{"formula": "monoclinic Ba6Se3TeS2", "sg": "C2/m", "case": "(001) biaxial strain, ε = -1%", "xc": "PBEsol+D3(BJ)", "computed min. direct gap [eV]": 1.687}
{"formula": "AgZnSbO4", "sg": "I-4", "xc": "HISS", "computed min. direct gap [eV]": 3.386}
{"formula": "rhombohedral BaSbO3", "sg": "R-3", "case": "(11-20) biaxial strain, ε = -2.25%", "xc": "GW (G₀W₀@r2SCAN)", "computed min. direct gap [eV]": 2.912, "experiment": "unstrained BaSbO3 (breathing-distorted cubic perovskite, Fm-3m): smallest direct gap = 2.54 eV (powder, 300 K, diffuse reflectance spectroscopy)"}
{"formula": "rhombohedral SnB2TiS6", "sg": "R-3", "xc": "HSEsol", "computed min. direct gap [eV]": 1.000}
{"formula": "trigonal Cd5HgTe6", "sg": "P31m", "xc": "mBEEF", "computed min. direct gap [eV]": 0.795}
{"formula": "monoclinic PbMg4Te3Se2", "sg": "C2/m", "xc": "HSE06", "computed min. direct gap [eV]": 1.798}
{"formula": "Cd3HgS3Te", "sg": "Pmm2", "xc": "r2SCAN+SOC", "computed min. direct gap [eV]": 0.361}
{"formula": "orthorhombic InAl3As4", "sg": "Pmm2", "xc": "GLLB-SC", "computed min. direct gap [eV]": 2.277}
{"formula": "monoclinic BaSnS2", "sg": "Pm", "xc": "HSE06", "computed min. direct gap [eV]": 1.292, "experiment": "BaSnS2 (monoclinic, P21/c): band gap = 2.4 eV"}
{"formula": "tetragonal Sr5Se4Te", "sg": "I4/m", "xc": "WC", "computed min. direct gap [eV]": 2.312}
{"formula": "tetragonal BaMgZrSe4", "sg": "P4/nbm", "xc": "DSH", "computed min. direct gap [eV]": 4.083}
{"formula": "orthorhombic NbVO5", "sg": "Pmn2_1", "case": "(001) biaxial strain, ε = +1.6%", "xc": "HSE06", "computed min. direct gap [eV]": 3.640}